Au3S4Zr (P-43m, cubic) was studied in MS2, where its density of states within about 0.2 eV of the Fermi level equals 0.886 states/eV per atom. CuCo5 (Cmmm) (+0.75% biaxial strain in the (100) plane) was studied in HSE03 (remark: doubtful: the cells may be in different spin or electronic states, so their differences needn't come from the stated change), where its density of states within about 0.2 eV of the Fermi level equals 0.478 states/eV per atom, its spin polarisation near the Fermi level equals -57.91 % and its largest spin moment on one atom equals 2.061 μB. Mo2Se3Te3Ti (Cm, monoclinic) (at the lattice parameters of Hf2TiSe3Te3) was studied in r2SCAN+rVV10, where its density of states within about 0.2 eV of the Fermi level equals 0.496 states/eV per atom. MnAu2 (C2/m) (on the lattice of MnPd2) was studied in r²SCAN, where its density of states within about 0.2 eV of the Fermi level equals 0.374 states/eV per atom and its largest spin moment on one atom equals 4.069 μB. Measurements on unstrained MnAu2 (tetragonal, I4/mmm) find an ordered moment of 3.04 μB (for Mn, 290 K). Within r²SCAN, CoHgS2 (R-3m, rhombohedral) is found to have a density of states within about 0.2 eV of the Fermi level of 0.563 states/eV per atom, a mean Fermi velocity of 3.883 10⁵ m/s, a shear modulus (Hill average) of 20.67 GPa, a Young's modulus (Hill average) of 56.35 GPa, an elastic constant C11 of 131.9 GPa and an elastic constant C12 of 57.69 GPa. BaGdS2 (R-3m, rhombohedral) (under biaxial strain of -2.4% in the (0001) plane) was studied in LDA, where its density of states within about 0.2 eV of the Fermi level equals 1.083 states/eV per atom, its mean Fermi velocity equals 2.038 10⁵ m/s, its spin polarisation near the Fermi level equals -72.12 % and its largest spin moment on one atom equals 6.786 μB. MoN2Ti (R-3m, rhombohedral) was studied in LDA, where its density of states within about 0.2 eV of the Fermi level equals 0.555 states/eV per atom and its mean Fermi velocity equals 5.222 10⁵ m/s. MgPb2S4Zn (Pmmm, orthorhombic) was studied in OFR2, where its density of states within about 0.2 eV of the Fermi level equals 0.137 states/eV per atom. C3Cr2Y2 (C2/m, monoclinic) was studied in HSE06, where its density of states within about 0.2 eV of the Fermi level equals 0.372 states/eV per atom. fluorite-type AuGa2 was studied in PBEsol, where its density of states within about 0.2 eV of the Fermi level equals 0.309 states/eV per atom, its mean Fermi velocity equals 11.19 10⁵ m/s, its shear modulus (Hill average) equals 19.02 GPa, its Young's modulus (Hill average) equals 53.21 GPa, its elastic constant C11 equals 102.7 GPa and its elastic constant C12 equals 79.48 GPa. Within vdW-DF-cx, Ge2Pt2Y (P4/nmm, tetragonal) is found to have a density of states within about 0.2 eV of the Fermi level of 0.505 states/eV per atom. Ga2Ge2NY2 (I4/mmm, tetragonal) (under 7.5 GPa pressure) was studied in PBEsol, where its density of states within about 0.2 eV of the Fermi level equals 0.414 states/eV per atom. Within GAM, Ni5Zr (C2/m, monoclinic) is found to have a density of states within about 0.2 eV of the Fermi level of 1.037 states/eV per atom. Within r2SCAN-L, Cd2Nb5 (I4/mmm, tetragonal) is found to have a density of states within about 0.2 eV of the Fermi level of 0.866 states/eV per atom. Within TM, Co3Ir (Immm, orthorhombic) is found to have a density of states within about 0.2 eV of the Fermi level of 1.118 states/eV per atom, a mean Fermi velocity of 3.126 10⁵ m/s, a spin polarisation near the Fermi level of -62.35 % and a largest spin moment on one atom of 1.970 μB. SrIr2B2 (Fddd) was studied in HSEsol, where its density of states within about 0.2 eV of the Fermi level equals 0.105 states/eV per atom. Within r2SCAN-L, cubic GaMn3 (Fm-3m, cubic) is found to have a density of states within about 0.2 eV of the Fermi level of 0.684 states/eV per atom, a mean Fermi velocity of 2.115 10⁵ m/s and a largest spin moment on one atom of 3.067 μB. Experimentally, GaMn3 (I4/mmm) has an ordered moment of 3 μB (powder, for Mn, neutron diffraction). Within LDA, TiAgSi2 (P4/nmm) is found to have a density of states within about 0.2 eV of the Fermi level of 0.488 states/eV per atom. C2Ge3 (I-4m2, tetragonal) (under 4 GPa pressure) was studied in r²SCAN, where its density of states within about 0.2 eV of the Fermi level equals 0.293 states/eV per atom. Hf3SSe3Te2 (Cm, monoclinic) was studied in LDA, where its density of states within about 0.2 eV of the Fermi level equals 0.096 states/eV per atom. Within LDA, Cl6Re (P-31m, trigonal) (under biaxial strain of +1% in the (0001) plane) is found to have a density of states within about 0.2 eV of the Fermi level of 0.801 states/eV per atom and a largest spin moment on one atom of 0.000 μB. Within PBEsol+SOC, L10 FeNi (P4/mmm, tetragonal) (-2.4% [001] uniaxial strain) is found to have a density of states within about 0.2 eV of the Fermi level of 0.652 states/eV per atom, a largest spin moment on one atom of 2.568 μB and a largest orbital moment on one atom, in size of 0.053 μB. In experiments on unstrained Fe0.5Ni0.5 (alloy, Fm-3m), the ordered moment is 2.6 μB (for Fe, neutron diffraction and magnetometry). CCoMgRu2 (P4/mmm, tetragonal) was studied in PBEsol, where its density of states within about 0.2 eV of the Fermi level equals 0.982 states/eV per atom, its shear modulus (Hill average) equals 134.3 GPa, its Young's modulus (Hill average) equals 338.8 GPa, its elastic constant C11 equals 522.0 GPa, its elastic constant C12 equals 103.6 GPa and its elastic constant C13 equals 117.6 GPa. Within r²SCAN, Co4Cu3Ni (R-3m, rhombohedral) (under 2.5 GPa pressure) is found to have a density of states within about 0.2 eV of the Fermi level of 0.801 states/eV per atom, a spin polarisation near the Fermi level of -64.18 % and a largest spin moment on one atom of 1.859 μB. Within r²SCAN, InGaSb2 (P-4m2) is found to have a density of states within about 0.2 eV of the Fermi level of 0.371 states/eV per atom, a mean Fermi velocity of 10.59 10⁵ m/s, a shear modulus (Hill average) of 20.04 GPa, a Young's modulus (Hill average) of 53.37 GPa, an elastic constant C11 of 68.84 GPa and an elastic constant C12 of 45.89 GPa. Within PBEsol, Al5AsSb4 (R-3m, rhombohedral) is found to have a density of states within about 0.2 eV of the Fermi level of 0.439 states/eV per atom. Nb2RuMo (P4/mmm) was studied in PBEsol, where its density of states within about 0.2 eV of the Fermi level equals 0.477 states/eV per atom, its mean Fermi velocity equals 3.971 10⁵ m/s, its Poisson's ratio (Hill average) equals 0.324, its longitudinal speed of sound in a polycrystal equals 6.144 km/s, its transverse speed of sound in a polycrystal equals 3.138 km/s and its elastic Debye temperature equals 416.5 K. Hf2Se4Te2Zr (Cm, monoclinic) (under 8 GPa pressure) was studied in r2SCAN+rVV10, where its density of states within about 0.2 eV of the Fermi level equals 0.176 states/eV per atom. CuNiRu (Imm2, orthorhombic) (under 2.5 GPa pressure) was studied in rev-vdW-DF2, where its density of states within about 0.2 eV of the Fermi level equals 1.526 states/eV per atom and its mean Fermi velocity equals 2.037 10⁵ m/s. CoCuIn (I4mm, tetragonal) (under 8 GPa pressure) was studied in r2SCAN+rVV10, where its density of states within about 0.2 eV of the Fermi level equals 0.466 states/eV per atom and its mean Fermi velocity equals 4.038 10⁵ m/s. Au4HfZn (F-43m, cubic) was studied in vdW-DF-C09, where its density of states within about 0.2 eV of the Fermi level equals 0.404 states/eV per atom. Within LDA, Cu3Ir4 (I4/mmm, tetragonal) is found to have a density of states within about 0.2 eV of the Fermi level of 0.853 states/eV per atom.